HSEsol gives a sheet of SnTe (space group R-3m) (2 layers) (remark: doubtful: the step to a band edge, which was taken from another method's bands, may not hold here) an ionization energy of 4.46 eV.
PBEsol gives the (100) Ga6P3Sb2As surface (space group C2, monoclinic) (film thickness 18.4 Å) an ionization energy of 4.78 eV.
r²SCAN+D3(BJ)-ATM predicts that a 2D slab of 3R-WS2 (space group R3m, rhombohedral) (2-layer-thick film) has an ionization energy of 5.48 eV. Measurements on WS2 (R3m) find an ionisation energy of 5.74 eV (film, 1 layer).
HSE06 predicts that the (111) face of Ba2Si (barium silicide) (space group Fm-3m, cubic) (film thickness 9.3 Å) has an ionization energy of 2.22 eV.
HSE06+D3(BJ) gives a 2D slab of Bi2Sb2Se3STe2 (space group Pm, monoclinic) (2-layer-thick film) (remark: doubtful) an ionization energy of 5.65 eV.
HSE06@PBE gives a 2D slab of Mo2S3Se (space group Cm, monoclinic) (number of layers: 1) (remark: doubtful) an ionization energy of 5.66 eV.
PBEsol+D3(BJ) predicts that a (001) film of MgZnO2 (about 9 Å thick ({100} on the underlying cubic axes), with Sn for the outermost Zn) has an ionization energy of 4.62 eV.
TPSS predicts that a sheet of W2MoS6 has an ionization energy of 5.82 eV.